Computed values

Calculations on Zn4SnPbTe8 (Amm2) with r2SCAN meta-GGA yield a density of 5.851 g/cm³, a mean distance to the nearest neighbour of 2.680 Å, a lattice constant a of 8.612 Å, a lattice constant b of 8.601 Å, a lattice constant c of 12.32 Å and a mean distance from Pb to its 4 nearest neighbours of 2.905 Å.
Calculations on Ag5RhCo6Al4 (Fmm2) with DFT (PBEsol) yield a density of 8.565 g/cm³, a mean distance to the nearest neighbour of 2.480 Å, a lattice constant a of 7.834 Å, a lattice constant b of 7.890 Å, a lattice constant c of 13.85 Å and a mean distance from Rh to its 13 nearest neighbours of 2.778 Å.
Calculations on In12SeS3 (R-3m) with r2SCAN meta-GGA yield a density of 6.280 g/cm³, a mean distance to the nearest neighbour of 2.907 Å, a lattice constant a of 7.804 Å, a lattice constant c of 23.36 Å, a mean distance from Se to its 6 nearest neighbours of 2.886 Å and a mean distance from S to its 6 nearest neighbours of 2.834 Å.
With HSE06 hybrid DFT, we obtain for BaSr3Sn2O8 (Amm2) a density of 5.963 g/cm³, a mean distance to the nearest neighbour of 2.165 Å, a lattice constant a of 5.777 Å, a lattice constant b of 5.777 Å, a lattice constant c of 12.78 Å and a mean distance from Ba to its 9 nearest neighbours of 2.819 Å.
With DFT (PBEsol), we obtain for Li2BaP2 (Fmmm) a density of 3.622 g/cm³, a mean distance to the nearest neighbour of 2.616 Å and a mean distance from P to its 5 nearest neighbours of 2.533 Å.
Calculations on Ba4Ca2FeRuSe12 (C2/m) with DFT (PBEsol) yield a density of 5.350 g/cm³, a mean distance to the nearest neighbour of 2.707 Å, a lattice constant a of 9.500 Å, a lattice constant b of 11.93 Å, a lattice constant c of 9.497 Å and a β of the conventional cell of 90.07 °.
Calculations on YLuO3 (Pnma) with DFT (PBEsol) yield a density of 7.780 g/cm³, a mean distance to the nearest neighbour of 2.185 Å, a lattice constant a of 5.830 Å, a lattice constant b of 8.228 Å, a lattice constant c of 5.551 Å and a mean distance from Y to its 8 nearest neighbours of 2.534 Å.
Calculations on RaPtBr6 (R-3m) with HSE06 hybrid DFT yield a density of 5.487 g/cm³, a mean distance to the nearest neighbour of 2.590 Å, a lattice constant a of 10.64 Å, a lattice constant c of 8.332 Å and a mean distance from Br to its nearest neighbour of 2.476 Å.
Calculations on Sr2ScTiO6 (Fm-3m) with r2SCAN meta-GGA yield a density of 4.713 g/cm³, a mean distance to the nearest neighbour of 2.131 Å, a lattice constant a of 8.005 Å and a mean distance from Sr to its 12 nearest neighbours of 2.831 Å.
With HSE06 hybrid DFT, we obtain for Al5In2GaSb4As4 (P1) a density of 4.526 g/cm³, a mean distance to the nearest neighbour of 2.540 Å, a lattice constant a of 8.533 Å, a lattice constant b of 8.534 Å, a lattice constant c of 8.633 Å and a mean distance from Ga to its 4 nearest neighbours of 2.603 Å.
Calculations on Ga2Al6N6AsP (Cm) with r2SCAN meta-GGA yield a density of 3.946 g/cm³, a mean distance to the nearest neighbour of 1.958 Å, a lattice constant a of 10.69 Å, a lattice constant b of 6.616 Å, a lattice constant c of 7.879 Å and a β of the conventional cell of 132.1 °.
With r2SCAN meta-GGA, we obtain for MnRh6Cd3In2 (Cmmm) a density of 10.67 g/cm³, a mean distance to the nearest neighbour of 2.734 Å, a lattice constant a of 4.486 Å, a lattice constant b of 13.50 Å, a lattice constant c of 6.371 Å and a mean distance from In to its 8 nearest neighbours of 2.759 Å.
With r2SCAN meta-GGA, we obtain for Cd2Pb2P3Sb (C2) a density of 6.068 g/cm³, a mean distance to the nearest neighbour of 2.622 Å, a lattice constant a of 13.72 Å, a lattice constant b of 6.139 Å, a lattice constant c of 6.198 Å and a β of the conventional cell of 116.5 °.
When CaCu2O3 (Pmmn) is measured, a = 9.949 Å (orthorhombic buckled two-leg ladder, 10 K, Pmmn setting, neutron powder diffraction, on the paper's own axes). Calculations on CaCu2O3 (Pmmn) with DFT (PBEsol) yield a density of 5.062 g/cm³, a mean distance to the nearest neighbour of 1.984 Å, a lattice constant a of 3.877 Å, a lattice constant b of 11.30 Å, a lattice constant c of 3.222 Å and a mean distance from Ca to its 8 nearest neighbours of 2.494 Å.
Calculations on Nb4CoNi5Al2 (Amm2) with r2SCAN meta-GGA yield a density of 8.126 g/cm³, a mean distance to the nearest neighbour of 2.492 Å, a lattice constant a of 7.687 Å, a lattice constant b of 4.872 Å, a lattice constant c of 8.491 Å and a mean distance from Co to its 12 nearest neighbours of 2.614 Å.
Calculations on TaWAl6 (Cmmm) with r2SCAN meta-GGA yield a density of 7.179 g/cm³, a mean distance to the nearest neighbour of 2.695 Å, a mean distance from Ta to its 12 nearest neighbours of 2.788 Å and a mean distance from W to its 12 nearest neighbours of 2.786 Å.
Calculations on Sc2SiGeO7 (Imma) with r2SCAN meta-GGA yield a density of 4.741 g/cm³, a mean distance to the nearest neighbour of 1.871 Å, a lattice constant a of 6.673 Å, a lattice constant b of 6.709 Å, a lattice constant c of 9.469 Å and a mean distance from Si to its 6 nearest neighbours of 1.783 Å.
With r2SCAN meta-GGA, we obtain for V3Cr4W (Im-3m) a density of 8.997 g/cm³, a mean distance to the nearest neighbour of 2.537 Å, a lattice constant a of 5.858 Å, a mean distance from W to its 8 nearest neighbours of 2.537 Å and a mean distance from Cr to its 8 nearest neighbours of 2.537 Å.
Calculations on LaB2C6 (P6/mmm) with r2SCAN meta-GGA yield a density of 3.547 g/cm³, a mean distance to the nearest neighbour of 1.622 Å, a lattice constant a of 5.206 Å, a lattice constant c of 4.640 Å, a mean distance from C to its 3 nearest neighbours of 1.489 Å and a mean distance from B to its 3 nearest neighbours of 1.543 Å.
With HSE06 hybrid DFT, we obtain for TiSiO4 (P6_3mc) a density of 1.907 g/cm³, a mean distance to the nearest neighbour of 1.646 Å, a lattice constant a of 5.567 Å, a lattice constant c of 9.080 Å, a mean distance from Si to its 4 nearest neighbours of 1.617 Å and a mean distance from Ti to its 4 nearest neighbours of 1.791 Å.
Calculations on Zr6Sc2Si (Immm) with r2SCAN meta-GGA yield a density of 5.601 g/cm³, a mean distance to the nearest neighbour of 3.043 Å, a lattice constant a of 4.239 Å, a lattice constant b of 9.595 Å, a lattice constant c of 9.699 Å and a mean distance from Sc to its 12 nearest neighbours of 3.183 Å.
With r2SCAN meta-GGA, we obtain for V12Ir3Rh (Fm-3) a density of 9.942 g/cm³, a mean distance to the nearest neighbour of 2.450 Å, a lattice constant a of 9.519 Å, a mean distance from Ir to its 12 nearest neighbours of 2.660 Å and a mean distance from Rh to its 12 nearest neighbours of 2.663 Å.
Calculations on BaSrCuO3 (C2/c) with r2SCAN meta-GGA yield a density of 5.881 g/cm³, a mean distance to the nearest neighbour of 2.171 Å, a lattice constant a of 5.450 Å, a lattice constant b of 12.85 Å, a lattice constant c of 5.452 Å and a β of the conventional cell of 95.63 °.
Calculations on RbKCl4 (P-1) with DFT (PBEsol) yield a density of 2.225 g/cm³, a mean distance to the nearest neighbour of 2.671 Å, a lattice constant a of 6.337 Å, a lattice constant b of 6.339 Å, a lattice constant c of 10.15 Å and a mean distance from K to its 7 nearest neighbours of 3.240 Å.